| Compound | Symmetry | Case | expt. | Theory | Remark | Result |
|---|---|---|---|---|---|---|
| HfSTe | P3m1, No. 156 | -2% uniaxial strain along [11-20] | - | r2SCAN meta-GGA | - | density of states within about 0.2 eV of the Fermi level 0.195 states/eV per atom; mean Fermi velocity 3.909 10⁵ m/s |
| Au2PbCO | Amm2, No. 38 | - | - | PBE+D3(BJ) | doubtful | density of states within about 0.2 eV of the Fermi level 0.328 states/eV per atom |
| Ru | Im-3m | - | - | DFT-LDA | - | density of states within about 0.2 eV of the Fermi level 1.856 states/eV per atom; mean Fermi velocity 3.872 10⁵ m/s; energy relative to the fcc structure 564.9 meV/atom |
| WS3 | Pm-3m, No. 221 | - | - | DFT-LDA | - | density of states within about 0.2 eV of the Fermi level 0.613 states/eV per atom; mean Fermi velocity 5.694 10⁵ m/s |
| InMnO3 | P6_3/mmc, No. 194 | -2.4% biaxial strain in the (0001) plane | InMnO3 (P63cm): ordered moment 3.25 μB (for Mn, at 1.5 K, by neutron diffraction, on a powder) | TPSS | not the ground state | density of states within about 0.2 eV of the Fermi level 0.155 states/eV per atom; spin polarisation near the Fermi level -13.34 %; largest spin moment on one atom 3.351 μB |
| TaNbSe5 | Amm2, No. 38 | - | - | DFT (PBEsol) | - | density of states within about 0.2 eV of the Fermi level 0.581 states/eV per atom |
| Re3B | Cmcm, No. 63 | -0.5% biaxial strain in the (001) plane | - | r2SCAN meta-GGA | - | density of states within about 0.2 eV of the Fermi level 0.547 states/eV per atom; energy relative to the unstrained cell 1.170 meV/atom; mean in-plane stress, positive in tension -2.930 GPa |
| Au4InAg | R3, No. 146 | - | - | LAK | - | density of states within about 0.2 eV of the Fermi level 0.272 states/eV per atom |
| GeIn2S2Te2 | I-4m2, No. 119 | - | - | RPBE | doubtful | density of states within about 0.2 eV of the Fermi level 0.249 states/eV per atom |
| Li3VTe4 | Pm-3m, No. 221 | - | - | DFT (PBE) | - | density of states within about 0.2 eV of the Fermi level 0.911 states/eV per atom; spin polarisation near the Fermi level 77.63 %; largest spin moment on one atom 4.121 μB |
| HfZrN | Cmmm, No. 65 | +1% uniaxial strain along [010] | - | r2SCAN meta-GGA | - | density of states within about 0.2 eV of the Fermi level 0.415 states/eV per atom; energy relative to the unstrained cell 1.497 meV/atom; uniaxial stress, positive in tension 2.956 GPa |
| Co2NiSi6 | P-3m1, No. 164 | at 4 GPa | - | r2SCAN meta-GGA | - | density of states within about 0.2 eV of the Fermi level 0.205 states/eV per atom |
| TaNb2W4Al | P4/mmm, No. 123 | +3.6% biaxial strain in the (110) plane | - | r2SCAN meta-GGA | - | density of states within about 0.2 eV of the Fermi level 0.890 states/eV per atom; energy relative to the unstrained cell 37.75 meV/atom; mean in-plane stress, positive in tension 9.383 GPa |
| Ag3Cu3Sn2 | Pm, No. 6 | +3% uniaxial strain along [100] | - | r2SCAN meta-GGA | doubtful: the k-mesh, or the interpolation on it, may be too coarse | density of states within about 0.2 eV of the Fermi level 0.259 states/eV per atom |
| NbMo2Se4 | C2/m, No. 12 | - | - | DFT (PBEsol) | - | density of states within about 0.2 eV of the Fermi level 0.562 states/eV per atom |
| In2Te2S | - | two-dimensional (2D) nanosheet | - | r2SCAN meta-GGA | - | density of states within about 0.2 eV of the Fermi level 0.309 states/eV per atom |
| CoCuAl | P3m1, No. 156 | - | - | r2SCAN meta-GGA | - | density of states within about 0.2 eV of the Fermi level 0.391 states/eV per atom; mean Fermi velocity 4.794 10⁵ m/s; spin polarisation near the Fermi level -5.40 %; largest spin moment on one atom 1.478 μB |
| ZrSnTe4 | - | two-dimensional (2D) nanosheet, -0.8% biaxial strain in its plane | - | DFT (PBE) | - | density of states within about 0.2 eV of the Fermi level 0.338 states/eV per atom; energy relative to the unstrained cell 1.041 meV/atom; mean in-plane stress, positive in tension -0.446 N/m |
| Ca2TiRuO6 | P4/mmm, No. 123 | - | - | DFT (PBEsol) | - | density of states within about 0.2 eV of the Fermi level 0.340 states/eV per atom; spin polarisation near the Fermi level 1.69 % |
| L12 Pd3Fe | Pm-3m, No. 221 | - | C11 206 GPa (L12 ordered (Cu3Au type), 80 K) | DFT (PBEsol) | - | density of states within about 0.2 eV of the Fermi level 0.945 states/eV per atom; mean Fermi velocity 2.936 10⁵ m/s; spin polarisation near the Fermi level -47.71 %; shear modulus (Hill average) 78.07 GPa; Young's modulus (Hill average) 207.2 GPa; elastic constant C11 263.4 GPa |
| MoSiC2 | P3m1, No. 156 | +3% biaxial strain in the (10-10) plane | - | WC | doubtful: the average over energy may be far from the value at the Fermi level itself, and can even change the other way | density of states within about 0.2 eV of the Fermi level 0.316 states/eV per atom |
| PbSi2CGe2 | P3m1, No. 156 | - | - | DFT (PBEsol) | - | density of states within about 0.2 eV of the Fermi level 0.061 states/eV per atom |
| BaPbTi2S6 | P4/mmm, No. 123 | - | - | DFT-LDA | - | density of states within about 0.2 eV of the Fermi level 0.292 states/eV per atom |
| WMo | Cmmm, No. 65 | -4.5% biaxial strain in the (001) plane, other dimensions held | - | revTPSS | - | density of states within about 0.2 eV of the Fermi level 0.513 states/eV per atom; mean Fermi velocity 8.527 10⁵ m/s; energy relative to the unstrained cell 161.6 meV/atom; mean in-plane stress, positive in tension -40.90 GPa |